Mn$_{2}$Co$_{3}$NiSi$_{2}$ (Pn$\bar{3}$m) was studied in r2SCAN, where its formation energy per atom equals -0.5 eV/atom.
Within r2SCAN, Cs2PtH6 (Fm-3m) is found to have a formation energy per atom of -0.5 eV/atom.
Within r2SCAN, PdReF$_{6}$ (R$\bar{3}$) is found to have a formation energy per atom of -2.0 eV/atom.
RbBF$_{4}$ (I$\bar{4}$) was studied in r2SCAN+rVV10, where its formation energy per atom equals -3.3 eV/atom. As measured, RbBF4 (Pnma) has a formation enthalpy of -1880 kJ/mol (298.15 K, National Bureau of Standards critical evaluation of thermochemical measurements).
Ca2PdAu (Amm2) was studied in r2SCAN, where its formation energy per atom equals -0.8 eV/atom.
Sr$_{2}$HfReO$_{6}$ (Pmc2$_{1}$) was studied in r2SCAN, where its formation energy per atom equals -3.0 eV/atom.
Within r2SCAN+rVV10, NaAlS2 (I4/mcm) is found to have a formation energy per atom of -1.4 eV/atom.
Cu$_{2}$B$_{3}$S$_{4}$ (R3m) was studied in PBE, where its formation energy per atom equals -0.2 eV/atom.
Li$_{3}$Fe$_{2}$O$_{5}$ (P$\bar{1}$) was studied in r2SCAN+U, where its formation energy per atom equals -1.9 eV/atom.
Within r2SCAN, Tm$_{2}$Ir$_{5}$B$_{4}$ (Fmmm) is found to have a formation energy per atom of -0.8 eV/atom.
Ir1 Li1 Se2 (P-3m1) was studied in r2SCAN+rVV10, where its formation energy per atom equals -0.7 eV/atom.
Li$_{2}$ScTl (R$\bar{3}$m) was studied in r2SCAN, where its formation energy per atom equals -0.3 eV/atom.
Within r2SCAN, CaPdF6 (Fm-3m) is found to have a formation energy per atom of -2.5 eV/atom.
Rb$_{2}$CrP$_{2}$ (C2/m) was studied in r2SCAN+rVV10, where its formation energy per atom equals -0.5 eV/atom.
Within r2SCAN+D4, Bi$_{2}$Hg$_{6}$Te$_{9}$ (Cm) is found to have a formation energy per atom of -0.2 eV/atom.
Within r2SCAN+rVV10, Rb$_{2}$NiVS$_{4}$ (Fddd) is found to have a formation energy per atom of -1.2 eV/atom.
Within r2SCAN, LiZr$_{2}$N$_{3}$ (R$\bar{3}$m) is found to have a formation energy per atom of -1.6 eV/atom.
Within r2SCAN, CsAgCd3S4 (R3m) is found to have a formation energy per atom of -0.8 eV/atom.
Within r2SCAN+rVV10, Cs$_{2}$Cd$_{3}$Te$_{4}$ (P4$_{2}$/nnm) is found to have a formation energy per atom of -0.9 eV/atom.
Within r2SCAN, TiRh$_{2}$Be (Fm$\bar{3}$m) is found to have a formation energy per atom of -0.9 eV/atom.
Within r2SCAN, TiNbMn2Co4 (R-3m) is found to have a formation energy per atom of -0.3 eV/atom.
Within r2SCAN, LuPdGe$_{2}$ (Immm) is found to have a formation energy per atom of -0.7 eV/atom.
Mn3Ni2Cu4Al3 (P-3m1) was studied in r2SCAN, where its formation energy per atom equals -0.3 eV/atom.
Rb$_{2}$AgP$_{3}$S$_{9}$ (P1) was studied in HSEsol, where its formation energy per atom equals -0.6 eV/atom.